| Formula | Space group | Case | experiment | Method | Remark | Result |
|---|---|---|---|---|---|---|
| BeZn3S3Te | P3m1 | - | - | QSGW | - | calculated minimum direct energy gap 2.082 eV |
| Co2RhAl | P4/mmm | - | - | DFT (r2SCAN) | - | electronic DOS in a window of about ±0.2 eV centered on the Fermi energy 0.635 states/eV per atom; average Fermi velocity 3.462 10⁵ m/s; spin polarization near the Fermi level -62.82 %; highest spin magnetic moment among all atomic sites 1.892 Bohr magnetons |
| monoclinic TlCu3S2 | C2/m | - | - | hybrid DFT (HSE06) | - | volume 18.6 Å^3/atom |
| rhombohedral Zr2GaN | R-3m | - | - | PBEsol+SOC | - | electronic DOS in a window of about ±0.2 eV centered on the Fermi energy 0.393 states/eV per atom |
| rhombohedral NbMo2C2 | R-3m | - | - | DFT (r2SCAN) | - | electronic DOS in a window of about ±0.2 eV centered on the Fermi energy 0.500 states/eV per atom; orientationally averaged unscreened plasma frequency 5.843 eV; in-plane Drude plasma frequency 6.325 eV; unscreened plasma frequency along c 4.733 eV; orientation-averaged ρλ product 8.413 10⁻¹⁶ Ω m²; ρ0λ within the basal plane 7.307 10⁻¹⁶ Ω m² |
| orthorhombic Zr2AlSiGe | Imm2 | - | - | DFT-PBEsol | - | K0 134 GPa |
| orthorhombic YGaAl2N4 | Pmm2 | +3.6% uniaxial strain along [010] | - | MACE-MPA-0+D3(BJ) (machine-learned potential) | without LO-TO splitting | highest-frequency Γ mode without LO–TO splitting 687 cm-1 |
| MgLaY | I4mm | - | - | OFR2 | - | electronic DOS in a window of about ±0.4 eV centered on the Fermi energy 1.243 states/eV per atom |
| orthorhombic B3NP2 | Imm2 | +1.5% uniaxial strain along [010] | - | hybrid DFT (HSE06) | - | calculated minimum direct energy gap 1.980 eV |
| cubic ordered ZrRhAs0.25P0.75 | P-43m | - | - | DFT-PBEsol | - | mh* (harmonic average over directions) 0.381 m_e; shear modulus (VRH average) 62.56 GPa; E_VRH 167.4 GPa; frequency of the highest optical mode at Γ in the computed cell 301.4 cm-1; alloy formation enthalpy from the F-43m parent compounds ZrRhAs and ZrRhP 3.490 meV/atom; νH 0.338 |
| KLaSTe | R3m | - | - | PET-MAD-S 1.6 (machine-learned potential) | - | K0 32 GPa |
| TaVIr2O8 | Immm | -1% biaxial strain in the (001) plane | - | HISS | - | electronic DOS in a window of about ±0.4 eV centered on the Fermi energy 0.095 states/eV per atom; highest spin magnetic moment among all atomic sites 0.979 Bohr magnetons |
| BaPdSn2 | R-3m | - | - | DFT-PBEsol | - | c13 36.31 GPa; c33 64.52 GPa; c44 34.53 GPa; orientationally averaged unscreened plasma frequency 4.115 eV; in-plane Drude plasma frequency 4.559 eV; unscreened plasma frequency along c 3.039 eV |
| tetragonal ZnSiN2 | I-42d | - | - | GLLB-SC | - | mh* (harmonic average over directions) 1.371 m_e |
| orthorhombic Hf2ZrMoN4 | Pmmm | - | - | DFT-PBEsol | - | K0 292 GPa |
| orthorhombic CaPdGa2Si | Imm2 | - | - | DFT-PBEsol | - | volume 17.9 Å^3/atom |
| tetragonal LaVO4 | P4/nbm | at 1.5 GPa | - | DFT-PBEsol | - | calculated minimum direct energy gap 2.557 eV |
| ZrVO4 | Pc | - | - | DFT-PBEsol | without LO-TO splitting | highest-frequency Γ mode without LO–TO splitting 713 cm-1 |
| triclinic Ba2Sn3PbO6 | P1 | - | - | DFT-PBEsol | - | shear modulus (VRH average) 18.06 GPa; E_VRH 46.63 GPa; frequency of the highest optical mode at Γ in the computed cell 578.4 cm-1; alloy formation enthalpy from the C2/c parent compounds BaSn2O3 and BaPb2O3 -3.790 meV/atom; νH 0.291; polycrystalline longitudinal elastic wave velocity vl 3.121 km/s |
| Rb2Ra2O3 | C2/m | - | - | vdW-DF2 | - | enthalpy of formation -2.06 eV per atom |
| Zr2Zn2Al3In | Fmmm | - | - | r²SCAN+SOC | doubtful: it includes the strain energy of another functional's geometry | enthalpy of formation -0.45 eV per atom |
| rock-salt SrO | Fm-3m | +1.6% biaxial strain in the (001) plane | unstrained SrO (Fm-3m): highest zone-centre phonon = 224 cm⁻¹ | r²SCAN+D3(BJ)-ATM | without LO-TO splitting | highest-frequency Γ mode without LO–TO splitting 242 cm-1 |
| orthorhombic Au2NiAg3In2 | C222 | - | - | DFT-PBEsol | - | electronic DOS in a window of about ±0.4 eV centered on the Fermi energy 0.403 states/eV per atom; frequency of the highest optical mode at Γ in the computed cell 184.2 cm-1; alloy formation enthalpy from the I-4m2 parent compounds AuAg2In and AuNi2In 33.81 meV/atom |
| Cd2SeTe | P3m1 | - | - | DFT (r2SCAN) | doubtful | low-frequency dielectric constant 10.4 |